Simulation summary

wulfenite (lead molybdate) by r²SCAN => electron density-of-states effective mass 4.66 m_e, smallest principal value of the conduction-band effective mass tensor 0.80 m_e, m*_e along the heaviest axis 18.15 m_e, vertical energy gap from the conduction band edge to the next band up 0.63 eV, hole DOS mass 4.59 m_e, hole effective mass in the lightest direction 1.22 m_e
cubic rubidium lead bromide by r2SCAN+rVV10 => electron density-of-states effective mass 0.83 m_e, smallest principal value of the conduction-band effective mass tensor 0.27 m_e, m*_e along the heaviest axis 0.27 m_e, vertical energy gap from the conduction band edge to the next band up 0.00 eV, hole DOS mass 0.16 m_e, hole effective mass in the lightest direction 0.17 m_e
CsPbBr3 in Cmcm by r2SCAN+rVV10 => electron density-of-states effective mass 0.91 m_e, smallest principal value of the conduction-band effective mass tensor 0.31 m_e, m*_e along the heaviest axis 1.51 m_e, vertical energy gap from the conduction band edge to the next band up 0.09 eV, hole DOS mass 1.11 m_e, hole effective mass in the lightest direction 0.33 m_e [experiment: CsPbBr3 (Pnma): hole mass 0.26 m_e (angle-resolved photoelectron spectroscopy)]